When cubic TiSiO4 (titanium orthosilicate) (F-43m) is calculated with DFT-PBEsol (remark: doubtful), the hole mass (harmonic mean over directions) is 1.632 m_e.
We ran revPBE on B3 aluminium arsenide (under 1.5 GPa pressure) and found that its hole mass (harmonic mean over directions) is 0.248 m_e.
We ran DFT-PBEsol on rock-salt lithium chloride (remark: doubtful) and found that its hole mass (harmonic mean over directions) is 1.116 m_e.
When rock-salt barium monosulfide (Fm-3m) (biaxially strained by +2% in the (001) plane, cell otherwise fixed) is calculated with GLLB-SC, the hole mass (harmonic mean over directions) is 0.696 m_e.
When In2AlPAs2 (I-4m2) is calculated with DFT-r2SCAN, the hole mass (harmonic mean over directions) is 0.167 m_e.
When zinc-blende ZnO (under 9 GPa pressure) is calculated with revPBE+D3(BJ), the hole mass (harmonic mean over directions) is 0.443 m_e. In the lab, ZnO (wurtzite, P63mc) at ambient pressure shows a hole mass of 0.59 m_e (single value).
When scheelite-type strontium molybdate(VI) is calculated with DFT-PBEsol, the hole mass (harmonic mean over directions) is 2.441 m_e, the shear modulus (Hill average) is 33.64 GPa, the Young's modulus (Hill average) is 87.31 GPa, the elastic constant C11 is 120.1 GPa and the elastic constant C12 is 61.82 GPa. When it is measured, the shear modulus is 36.37 GPa (298 K, Hill average from single-crystal elastic constants, ultrasonic pulse), the Young's modulus is 87 GPa, the C11 is 119 GPa (tetragonal, single crystal, 298 K) and the C12 is 62 GPa (tetragonal, single crystal, 298 K).
When cubic ordered CuBr0.75Cl0.25 (P-43m) is calculated with DFT-PBE, the hole mass (harmonic mean over directions) is 0.495 m_e, the shear modulus (Hill average) is 11.88 GPa, the Young's modulus (Hill average) is 32.67 GPa, the highest zone-centre vibration of the computed cell is 195.4 cm⁻¹, the energy of mixing from CuBr and CuCl in the F-43m structure is 3.116 meV/atom and the Poisson's ratio (Hill average) is 0.375.
When tetragonal ordered Sc0.5Al0.5N (P4/mmm) (ε_[110] = -1.5%, uniaxial) is calculated with DFT-PBEsol, the hole mass (harmonic mean over directions) is 0.261 m_e, the shear modulus (Hill average) is 182.1 GPa, the Young's modulus (Hill average) is 433.6 GPa, the energy relative to the unstrained cell is 2.773 meV/atom and the uniaxial stress, positive in tension is -5.960 GPa.
We ran DFT-PBEsol on low quartz (silicon(IV) oxide) (biaxially strained by +2% in the (0001) plane, cell otherwise fixed) (remark: doubtful) and found that its hole mass (harmonic mean over directions) is 3.494 m_e.
We ran PBE+D3(BJ) on SrGaSiH (P3m1) (-2% biaxial strain in the (0001) plane) and found that its hole mass (harmonic mean over directions) is 0.666 m_e.
When fluorite CdF2 (Fm-3m) (at 9 GPa) is calculated with WC, the hole mass (harmonic mean over directions) is 2.822 m_e.
When hexagonal NaInO2 (sodium indate) (P63/mmc) is calculated with DFT-r2SCAN (remark: doubtful), the hole mass (harmonic mean over directions) is 2.024 m_e.
We ran DFT (LDA) on K2CaMgF6 (Fm-3m) (remark: doubtful) and found that its hole mass (harmonic mean over directions) is 3.152 m_e.
We ran GLLB-SC on rhombohedral TlYS2 (R-3m) (keeping the KYS2 lattice) and found that its hole mass (harmonic mean over directions) is 0.345 m_e.
We ran DFT-PBE on Ca2ZnN2 (I4/mmm) and found that its hole mass (harmonic mean over directions) is 0.787 m_e.
We ran PBE+D2 on tetragonal Ga2AlPSb2 (I-4m2) and found that its hole mass (harmonic mean over directions) is 0.116 m_e.
When antifluorite Li2Te (Fm-3m) (+2.4% uniaxial strain along [111]) is calculated with GLLB-SC, the hole mass (harmonic mean over directions) is 0.531 m_e.
When T2-MgAl2C2 (P-3m1) ((11-20) plane strained biaxially by -1.6%) is calculated with DFT-PBEsol (remark: doubtful), the hole mass (harmonic mean over directions) is 0.626 m_e.
We ran AM05 on vacancy-ordered double perovskite cesium hexachlorostannate(IV) (Fm-3m) ((001) plane strained biaxially by +1%) (remark: doubtful) and found that its hole mass (harmonic mean over directions) is 2.177 m_e.
When delafossite AgInO2 (R-3m) is calculated with DFT-PBEsol (remark: doubtful: the gap is so narrow that the bands may be inverted), the hole mass (harmonic mean over directions) is 0.852 m_e.
When wurtzite aluminium nitride (P63mc) is calculated with PW91, the hole mass (harmonic mean over directions) is 0.674 m_e.
When tetragonal TiSi3C4 (P-4m2) is calculated with GFN1-xTB (tight binding), the hole mass (harmonic mean over directions) is 1.224 m_e, the shear modulus (Hill average) is 85.68 GPa, the Young's modulus (Hill average) is 222.6 GPa, the elastic constant C11 is 362.7 GPa and the elastic constant C12 is 75.33 GPa.
When rhombohedral ordered Ge0.5Si0.5C (R3m) (biaxially strained by +2.4% in the (0001) plane, cell otherwise fixed) is calculated with SCAN, the hole mass (harmonic mean over directions) is 0.351 m_e, the energy relative to the unstrained cell is 19.55 meV/atom and the mean in-plane stress, positive in tension is 11.27 GPa.
When zinc-blende cadmium(II) telluride (under 2 GPa pressure) is calculated with DFT (LDA), the hole mass (harmonic mean over directions) is 0.141 m_e. When CdTe (F-43m) at ambient pressure is measured, the hole mass is 0.72 m_e.
When wurtzite CdSe (P63mc) (at 4 GPa) is calculated with DFT-PBEsol, the hole mass (harmonic mean over directions) is 0.182 m_e, the shear modulus (Hill average) is 11.54 GPa, the Young's modulus (Hill average) is 32.84 GPa, the elastic constant C11 is 85.76 GPa and the elastic constant C12 is 66.07 GPa. When CdSe (P63mc) at ambient pressure is measured, the hole mass is 0.6 m_e, the shear modulus is 15.3 GPa, the Young's modulus is 41 GPa (polycrystal, 298 K) and the C11 is 74.6 GPa. When CdSe (wurtzite, P63mc) at ambient pressure is measured, the C12 is 46.1 GPa.
We ran DFT-PBEsol on AlB2N2P (I-4m2) (-2.4% biaxial strain in the (001) plane) (remark: doubtful) and found that its hole mass (harmonic mean over directions) is 0.340 m_e.
When α-anhydrous beryllium sulfate is calculated with DFT-PBEsol (remark: doubtful), the hole mass (harmonic mean over directions) is 4.528 m_e.
We ran RPBE on tetragonal Al3P2Sb (I-4m2) ((001) plane strained biaxially by +0.8%) (remark: doubtful) and found that its hole mass (harmonic mean over directions) is 0.287 m_e.
When K2PdBr4 (P4/mmm) (+1% uniaxial strain along [001]) is calculated with WC (remark: doubtful), the hole mass (harmonic mean over directions) is 3.503 m_e.
We ran DFT-PBEsol on wurtzite carborundum (shear strain of +2.25% between the [0001] and [11-20] directions) and found that its hole mass (harmonic mean over directions) is 0.683 m_e, its energy relative to the unstrained cell is 2.446 meV/atom and its shear stress is 3.385 GPa. When unstrained SiC (phase not stated) is measured, the hole mass is 1 m_e (mean value).
When rhombohedral ordered In0.5Ga0.5N (R3m) (keeping the InAlN2 lattice) is calculated with DFT-PBEsol, the hole mass (harmonic mean over directions) is 0.138 m_e.